Simulation summary

formula & space group & system & functional & remark & result & experimental value \\
\hline
LiMgPdSn & P-42m, tetragonal & - & PET-OMat-S (machine-learned potential) & - & cell volume per atom 17.5 A^3/atom & LiMgPdSn (F-43m): volume 16.54 Å³/atom (diffraction) \\
Cd$_{4}$Cu$_{2}$S$_{5}$O & C2/m, monoclinic & - & DFT (PBEsol) & - & D(E) averaged from about 0.4 eV below to about 0.4 eV above E$_{F}$ 0.252 states/eV per atom & - \\
AgNaIn$_{2}$Te$_{4}$ & I-4, tetragonal & - & DFT (PBEsol) & - & formation enthalpy -0.35 eV atom⁻¹ & - \\
C9H5N & P-1 & -1.5% biaxial strain in the (001) plane & r²SCAN+D3(BJ) & - & unit-cell edge length a 3.701 Å; unit-cell parameter b 8.663 Å; c lattice constant 10.24 Å; density ρ 1.323 g cm⁻³; average nearest-neighbor distance ⟨d$_{NN}$⟩ 1.147 Å; d$_{min}$(H–first shell) 1.080 Å & - \\
RhPt$_{3}$Cu$_{2}$Al$_{3}$ & Pmm2, orthorhombic & - & MACE-MPA-0 (machine-learned potential) & without LO-TO splitting & ω$_{max}$(Γ) 375 cm-1 & - \\
2H-tungsten ditelluride & - & +0.75% uniaxial strain parallel to [11-20] & HLE17 & - & power reflection coefficient at 589 nm 44.39 %; RI at 589 nm 4.357; extinction coefficient k at 589 nm 1.625; RI at 193 nm 1.458; extinction coefficient k at 193 nm 1.744 & - \\
MoSeTe & P-3m1, trigonal & - & HSE06+D3(BJ) & - & calculated band-gap energy 0.83 eV & - \\
C$_{18}$H$_{4}$Cl$_{4}$N$_{4}$S$_{4}$ & P-1, triclinic & - & r²SCAN+rVV10 & - & calculated band-gap energy 1.42 eV & - \\
AgAl & Pm-3m, cubic & - & r2SCAN meta-GGA & - & density ρ 6.833 g cm⁻³; average nearest-neighbor distance ⟨d$_{NN}$⟩ 2.771 Å; unit-cell edge length a 3.200 Å; average distance from the Al site to its 8 nearest neighbors 2.771 Å & - \\
V$_{3}$IrN & Pm-3m, cubic & - & r²SCAN-L & - & D(E) averaged from about 0.2 eV below to about 0.2 eV above E$_{F}$ 0.786 states/eV per atom & - \\
Ru$_{8}$Ge & I4/mmm, tetragonal & - & DFT (PBEsol) & - & D(E) averaged from about 0.2 eV below to about 0.2 eV above E$_{F}$ 0.862 states/eV per atom & - \\
Ge6SnSe8 & R-3 & - & LAK & - & orientationally averaged effective hole mass (harmonic average) 1.034 m_e & - \\
nickel monosilicide & Pmmn, orthorhombic & +1.2% shear, axes [100] and [001] & r2SCAN meta-GGA & - & average nearest-neighbor distance ⟨d$_{NN}$⟩ 2.333 Å; d$_{min}$(Ni–first shell) 2.333 Å; longest Ni bond length in the first coordination shell 2.663 Å & - \\
Ti$_{4}$Mo$_{3}$ & Cm, monoclinic & 15 GPa & DFT (PBEsol) & - & D(E) averaged from about 0.2 eV below to about 0.2 eV above E$_{F}$ 1.119 states/eV per atom & - \\
Pb4SnS3Te2 & R3m & - & r²SCAN+rVV10 & doubtful & orientationally averaged effective hole mass (harmonic average) 0.119 m_e & - \\
IrCo2RuSi4 & Pmmm & - & PET-OMat-S (machine-learned potential) & - & bulk modulus B$_{0}$ 219 GPa & - \\
zirconium monosulfide & P4/nmm, tetragonal & - & GFN1-xTB (tight binding) & - & D(E) averaged from about 0.2 eV below to about 0.2 eV above E$_{F}$ 3.742 states/eV per atom; mean carrier speed at the Fermi energy 0.787 10⁵ m/s & - \\
WMo$_{2}$S$_{6}$ & - & isolated sheet & WC & - & IP 5.92 eV & - \\
PdZn8 & I4/mmm & on the lattice of PdAu8 & r2SCAN meta-GGA & - & average nearest-neighbor distance ⟨d$_{NN}$⟩ 2.836 Å; average distance from the Zn site to its 12 nearest neighbors 2.905 Å & - \\
Zr$_{2}$Ti$_{2}$MoC$_{4}$ & Cm, monoclinic & -1.5% equibiaxial strain in (001) & DFT (PBEsol) & - & D(E) averaged from about 0.2 eV below to about 0.2 eV above E$_{F}$ 0.444 states/eV per atom; energy relative to the unstrained structure 8.811 meV/atom; average in-plane normal stress (+ tensile, − compressive) -7.721 GPa & - \\
Cs6TeSO8F2 & F-43m & - & HSE06 hybrid DFT & - & cell volume per atom 25.3 A^3/atom & - \\
Ca$_{2}$HgC$_{3}$N$_{6}$ & C2/m, monoclinic & - & DFT (PBEsol) & - & calculated minimum vertical band gap 1.859 eV & - \\
6H-zinc sulfide & - & -3% uniaxial strain parallel to [11-20] & Stillinger-Weber (force field) & - & cell volume per atom 19.6 A^3/atom & unstrained ZnS (10-layer polytype, P63mc): volume 19.76 Å³/atom (diffraction) \\
C14H14N4O6 & P-1 & - & GW (G0W0 from PBE) & - & calculated band-gap energy 4.43 eV & - \\